First-principles data

Formula  Space group  Case  observed  Functional  Remark  Result
WSSe  P-3m1  P-3m1-ordered, unlike-pair fraction 10%  -  optB88-vdW  doubtful: it includes the strain energy of another functional's geometry  ΔE relative to the P3m1 configuration -0.374 meV per atom
wurtzite BP  P6<sub>3</sub>mc  -  BP (cubic, F-43m): formation enthalpy = -29 kcal/mol (295 K, from violet phosphorus)  DFT (PBEsol)  -  formation enthalpy -0.43 eV atom⁻¹
SnSi<sub>5</sub>C<sub>6</sub>  C2  -  -  GLLB-SC  -  electron effective mass m* 0.31 m_0
Re<sub>3</sub>B  Cmcm  -0.75% biaxial strain parallel to (001)  unstrained Re3B (Cmcm): volume = 12.21 Å³/atom (diffraction)  CHGNet 0.3.0 (machine-learned potential)  -  volume 12.6 Å³ per atom
CsNaClI  R3m  -  -  DFT (PBE)  without LO-TO splitting  highest phonon wavenumber at q = 0 (without LO–TO splitting) 133 1/cm
RuFeS<sub>4</sub>  P2/m  -  -  DFT-LDA  without LO-TO splitting  highest phonon wavenumber at q = 0 (without LO–TO splitting) 492 1/cm
Mn<sub>2</sub>CoO<sub>3</sub>  Immm  -1.6% biaxial strain parallel to (001)  -  DFT (PBEsol)  -  net magnetization 1.86 Bohr magnetons per atom
Sc<sub>4</sub>C<sub>2</sub>Ge  R3m  -  -  optB86b-vdW  doubtful: it includes the strain energy of another functional's geometry  formation enthalpy -0.29 eV atom⁻¹
ScCu<sub>3</sub>In<sub>2</sub>O<sub>6</sub>  C2/m  under uniaxial strain of +1% in the [010] direction  -  DFT (PBEsol)  -  longest O bond length in the first coordination shell 1.826 Å; mean transverse normal strain -0.249 %
AuIn<sub>2</sub>Sb<sub>2</sub>  P-3m1  -  -  DFT (PBEsol)  -  theoretical electronic band gap 0.00 eV
OsRuAs<sub>4</sub>  P2/m  under uniaxial strain of +1.5% in the [001] direction  -  DFT (PBE)  -  volume 17.4 Å³ per atom
scheelite-type AgTcO4  I41/a  +2% uniaxial strain along [001]  -  r²SCAN+SOC  -  reciprocal of the direction-averaged inverse hole effective mass 2.346 m_0; ΔE vs. the undeformed cell 0.469 meV per atom; uniaxial stress σ (positive in tension) 0.545 GPa